DFT results

compound  symmetry  system  functional  remark  result  expt.
FeIrMn2  Fm-3m, #225  -  SevenNet-0 (machine-learned potential)  -  V/N 13.0 Å^3/atom  -
tellurium-I  -  at 4 gigapascals  PBE+D3(BJ)  -  volumetric change -8.420 %  -
Nb2Se5  Pmmn, #59  -  DFT (PBEsol)  -  compression modulus 28 GPa  -
Ti5Nb2NiSi8  Pm, #6  +1% (001) biaxial strain  optB86b-vdW  -  theoretical band gap E_g 0.00 eV  -
Ga2PAs  Pmn21  +1% biaxial strain in the (001) plane  r2SCAN meta-GGA  doubtful  effective mass of electrons 0.09 m0  -
Sc3AlGaN5  Imm2, #44  +1.5% (010) biaxial strain  DFT (PBE)  -  lowest optical phonon frequency at Γ (imaginary shown as negative) 99.27 cm⁻¹  -
3R-moly disulfide  R3m, #160  -  DFT-LDA  -  theoretical band gap E_g 0.69 eV  -
Sr2NiP2O8  C2/m  -  PBE+U  -  V/N 14.8 Å^3/atom  Sr2NiP2O8 (P21/c): volume 13.19 Å³/atom (298 K, diffraction)
CaCu2SnSe4  I-4, #82  -  DFT (PBEsol)  -  V/N 25.4 Å^3/atom  -
VOCl  Pmmn  -2.4% biaxial strain in the (001) plane  rev-vdW-DF2  -  net magnetic moment μ 0.67 Bohr magnetons per atom  -
PbBi2TiO6  R3, #146  -  DFT (PBEsol)  -  elastic stiffness coefficient c13 63.74 GPa; elastic stiffness coefficient c33 70.09 GPa; elastic stiffness coefficient c44 23.10 GPa; Poisson's ratio (Voigt–Reuss–Hill average) 0.404; longitudinal wave speed c_L in a polycrystal 3.570 km/s; transverse wave speed c_T in a polycrystalline solid 1.431 km/s  -
Zr3Co3Ge2Si  P-62m, #189  -  DFT (PBEsol)  -  density of states within about 0.2 eV of the Fermi energy 0.763 states/eV per atom; spin polarization near E_F 4.48 %; maximum local spin moment 0.235 Bohr magnetons  -
MnVO4  Cmmm  -  DFT (PBEsol)  -  density of states within about 0.2 eV of the Fermi energy 0.484 states/eV per atom; spin polarization near E_F -27.80 %; maximum local spin moment 2.588 Bohr magnetons  -
tetragonal strontium hafnium oxide  -  -  r2SCAN meta-GGA  -  D_calc 7.678 g/cm^3; mean nearest-neighbour distance 2.178 Å; unit-cell parameter a 5.733 Å; c lattice constant 8.267 Å; ⟨d⟩ from the Hf site to its 6 NNs 2.068 Å  SrHfO3 (perovskite): density 7.74 g/cm³ (from unit-cell volume)
ordered Cd0.5Zn0.5O  R3m, #160  -0.5% (11-20) biaxial strain  SevenNet-l3i5+D3(BJ) (machine-learned potential)  -  V/N 14.3 Å^3/atom  -
TiNiTe4  P2/m, #10  -  BLYP  -  density of states within about 0.2 eV of the Fermi energy 0.692 states/eV per atom  -
indium mononitride  F-43m, #216  -  DFT-LDA  -  V/N 15.3 Å^3/atom  InN (P63mc): volume 15.39 Å³/atom (diffraction)
YSiGeNbS8  I-4m2, #119  -3% (001) biaxial strain  DFT-LDA  -  E(ε) − E(0) 20.11 meV per atom; mean in-plane normal stress in the tension-positive convention -5.331 GPa  -
Al2AgCu  P-6m2, #187  -  DFT (PBEsol)  -  V/N 14.9 Å^3/atom  -
MnFePtNi  Pmm2  -  DFT-LDA  -  net magnetic moment μ 0.00 Bohr magnetons per atom  -
ordered Ge0.75Si0.25  P-4m2, #115  +2% axial strain in the [001] direction  r2SCAN meta-GGA  without LO-TO splitting  maximum zone-center phonon frequency (no LO-TO splitting) 402 cm⁻¹  -
Rb2CaH4  I4/mmm  -  r2SCAN meta-GGA  -  theoretical lowest direct bandgap 3.778 eV  -
awaruite (Ni3Fe)  -  -4.5% (001) biaxial strain  r2SCAN meta-GGA  -  V/N 10.4 Å^3/atom  unstrained Ni3Fe (Pm-3m): volume 11.14 Å³/atom (diffraction)
Sr2PtTeO6  I4/m, #87  -  DFT (PBE)  -  V/N 13.9 Å^3/atom  -